Computed values

Q: What does r2SCAN meta-GGA give for Ga8Ca3 (Immm) ((001) biaxial strain, ε = +2%)?
A: The density of states within about 0.4 eV of the Fermi level is 0.319 states/eV per atom, the energy relative to the unstrained cell is 5.853 meV/atom and the mean in-plane stress, positive in tension is 2.003 GPa.

Task: estimate the DFT (PBE) result for Sn2SiGeSe8 (Imm2).
Answer: density of states within about 0.4 eV of the Fermi level 0.441 states/eV per atom

Q: What does DFT-LDA give for Mo3PtTe8 (Pmm2) ((010) biaxial strain, ε = +0.75%)?
A: The density of states within about 0.4 eV of the Fermi level is 0.408 states/eV per atom.

Q: What does DFT (PBEsol) give for ZrHf2Cr3N6 (Amm2) (+3% shear, axes [010] and [100])?
A: The density of states within about 0.4 eV of the Fermi level is 0.342 states/eV per atom, the spin polarisation near the Fermi level is 6.57 %, the largest spin moment on one atom is 2.544 μB, the energy relative to the unstrained cell is 3.857 meV/atom and the shear stress is 4.083 GPa.

Q: What does DFT-LDA give for V2WMoS8 (P-6m2)?
A: The density of states within about 0.4 eV of the Fermi level is 0.399 states/eV per atom and the largest spin moment on one atom is 0.001 μB.

Task: estimate the DFT (PBE) result for Sn6W6Lu (P6/mmm).
Answer: density of states within about 0.4 eV of the Fermi level 0.535 states/eV per atom

Q: What does DFT-LDA give for ordered TiGa0.5Al0.5 (Pmm2) ([100] axis strained uniaxially by +3%)?
A: The density of states within about 0.4 eV of the Fermi level is 0.791 states/eV per atom, the energy relative to the unstrained cell is 6.770 meV/atom and the uniaxial stress, positive in tension is 4.690 GPa.

Q: What does DFT-LDA give for Co6HfGe3Si3 (P-6m2)?
A: The density of states within about 0.4 eV of the Fermi level is 0.667 states/eV per atom.

Task: estimate the DFT (PBE) result for Ti3NbGe4Si4 (C2).
Answer: density of states within about 0.4 eV of the Fermi level 0.318 states/eV per atom

In the lab, unstrained Fe2GeO4 (Fd-3m) shows an ordered moment of 4.05 μB (for Fe, 1.8 K, neutron powder diffraction).
Q: What does r2SCAN meta-GGA give for Fe2GeO4 (Fd-3m) (lattice parameters set to Co2GeO4 values)?
A: The density of states within about 0.4 eV of the Fermi level is 0.386 states/eV per atom, the spin polarisation near the Fermi level is -99.44 % and the largest spin moment on one atom is 3.629 μB.

Task: estimate the DFT (PBE) result for CoPd (P-3m1) ((0001) biaxial strain, ε = -1%) (remark: not the ground state; doubtful: the average over energy may be far from the value at the Fermi level itself, and can even change the other way).
Answer: density of states within about 0.4 eV of the Fermi level 1.042 states/eV per atom

Task: estimate the PBE+D3(BJ) result for Mo2WNbS8 (Pmm2) (-3% strain along the [100] axis, no transverse cell relaxation) (remark: doubtful).
Answer: density of states within about 0.4 eV of the Fermi level 0.235 states/eV per atom

Q: What does r2SCAN meta-GGA give for ZrMo5N6 (C2/m) (+0.8% biaxial strain in the (001) plane)?
A: The density of states within about 0.4 eV of the Fermi level is 0.381 states/eV per atom, the energy relative to the unstrained cell is 2.325 meV/atom and the mean in-plane stress, positive in tension is 4.716 GPa.

Task: estimate the DFT-LDA result for Ni4Pt3 (Cm) (non-spin-polarized) (remark: doubtful).
Answer: density of states within about 0.4 eV of the Fermi level 1.882 states/eV per atom

Task: estimate the DFT (PBE) result for VTaC2 (P-6) (+2.4% biaxial strain in the (11-20) plane) (remark: doubtful: the average over energy may be far from the value at the Fermi level itself, and can even change the other way).
Answer: density of states within about 0.4 eV of the Fermi level 0.504 states/eV per atom

Task: estimate the r2SCAN meta-GGA result for TaNbN2 (P-6) (remark: doubtful).
Answer: density of states within about 0.4 eV of the Fermi level 0.117 states/eV per atom

Task: estimate the rev-vdW-DF2 result for ordered W0.25Mo0.75Te2 (Pm) ((001) biaxial strain, ε = +1.5%).
Answer: density of states within about 0.4 eV of the Fermi level 0.360 states/eV per atom

Task: estimate the rSCAN result for Ti3Al3C5 (P63/mmc).
Answer: density of states within about 0.4 eV of the Fermi level 0.123 states/eV per atom

Task: estimate the vdW-DF result for PdNi5Al6 (C2/m).
Answer: density of states within about 0.4 eV of the Fermi level 0.429 states/eV per atom

Task: estimate the DFT-LDA result for WS2 (Pmn21).
Answer: density of states within about 0.4 eV of the Fermi level 0.298 states/eV per atom

Task: estimate the DFT-LDA result for BiFe (Cmcm) (remark: not the ground state; doubtful: the average over energy may be far from the value at the Fermi level itself, and can even change the other way).
Answer: density of states within about 0.4 eV of the Fermi level 1.403 states/eV per atom

Task: estimate the DFT (PBE) result for TiTa2C3 (C2/m) ([100] axis strained uniaxially by -4.5%).
Answer: density of states within about 0.4 eV of the Fermi level 0.290 states/eV per atom, energy relative to the unstrained cell 45.62 meV/atom and uniaxial stress, positive in tension -31.72 GPa

Q: What does r2SCAN meta-GGA give for NbHf3O8 (P-4m2) ((001) biaxial strain, ε = +2%) (remark: doubtful: the average over energy may be far from the value at the Fermi level itself, and can even change the other way)?
A: The density of states within about 0.4 eV of the Fermi level is 0.251 states/eV per atom.

Task: estimate the r2SCAN meta-GGA result for V2Ta5C6Si (R3m) (biaxially strained by +3% in the (0001) plane, cell otherwise fixed).
Answer: density of states within about 0.4 eV of the Fermi level 0.460 states/eV per atom and mean in-plane stress, positive in tension 17.30 GPa

Task: estimate the DFT (PBE) result for V2TiWO8 (C2/m) ([100] axis strained uniaxially by +3%).
Answer: density of states within about 0.4 eV of the Fermi level 0.507 states/eV per atom, spin polarisation near the Fermi level 72.38 %, largest spin moment on one atom 1.504 μB, energy relative to the unstrained cell 4.320 meV/atom and uniaxial stress, positive in tension 4.627 GPa

Q: What does GFN1-xTB (tight binding) give for Nb2WSnSe8 (Imm2) (remark: doubtful: it relaxed to a cell whose proportions differ from the given one's by over 8%)?
A: The density of states within about 0.4 eV of the Fermi level is 0.749 states/eV per atom.

Task: estimate the DFT (PBE) result for VNbN2 (Ama2).
Answer: density of states within about 0.4 eV of the Fermi level 0.332 states/eV per atom and energy relative to the P-6m2 order -20.18 meV/atom

Q: What does DFT-LDA give for MoTiTe4 (Pmn21)?
A: The density of states within about 0.4 eV of the Fermi level is 0.574 states/eV per atom.

Q: What does revTPSS give for Ta4WTiC6 (C2/m) (-2.4% biaxial strain in the (100) plane)?
A: The density of states within about 0.4 eV of the Fermi level is 0.317 states/eV per atom.

Task: estimate the PBE+D3(BJ) result for SbB7N8 (Cm) (+1.5% strain along the [010] axis, no transverse cell relaxation) (remark: doubtful: the k-mesh, or the interpolation on it, may be too coarse).
Answer: density of states within about 0.4 eV of the Fermi level 0.043 states/eV per atom, energy relative to the unstrained cell 2.639 meV/atom and uniaxial stress, positive in tension 4.229 GPa

Q: What does PBE+D3(BJ) give for ZrSn3Se6Te2 (Pm)?
A: The density of states within about 0.4 eV of the Fermi level is 0.303 states/eV per atom.

Task: estimate the DFT (PBEsol) result for Ti5NbN6 (P-3m1) (+0.75% uniaxial strain along [1-100]).
Answer: density of states within about 0.4 eV of the Fermi level 0.429 states/eV per atom, energy relative to the unstrained cell 0.699 meV/atom and uniaxial stress, positive in tension 3.140 GPa